Simulation summary

| formula | symmetry | system | theory | remark | volume [Å³/atom] | measured |
|---|---|---|---|---|---|---|
| AlB₅P₅As | Pm, No. 6 | under uniaxial strain of +1% in the [010] direction | PBEsol | - | 13.2 | - |
| Ge₂O₃ | P2₁/c, No. 14 | - | PBEsol | - | 10.9 | - |
| AlIn₃Sb₄ | Pm, No. 6 | - | r²SCAN+D3(BJ) | - | 33.1 | - |
| BaCaZnSb2 | Cmc21 | - | PBEsol | - | 30.3 | - |
| Pb₅Se₄Te | C2/m, No. 12 | - | PBEsol | - | 29.3 | - |
| AlZnCuSe₃ | Cm, No. 8 | - | PET-OMat-S+D3(BJ) (machine-learned potential) | - | 21.8 | - |
| PtNi | R-3m | - | HISS | - | 13.6 | - |
| Sb₃Ga₂PAs₄ | Imm2, No. 44 | - | optPBE-vdW | - | 28.7 | - |
| KO | P42/mnm | - | HSE06 | doubtful: two programs disagree under PBEsol | 21.7 | KO (Cmce): volume = 19.10 Å³/atom (diffraction) |
| B20 NiSi | P213 | - | WC | - | 11.2 | NiSi (Pnma): volume = 12.09 Å³/atom (diffraction) |
| GeSiO₄ | C222₁, No. 20 | - | PBEsol | - | 14.6 | - |
| GaKGeBrCl₅ | P1, No. 1 | - | LDA | doubtful: it relaxed to a cell whose proportions differ from the given one's by over 8% | 25.4 | - |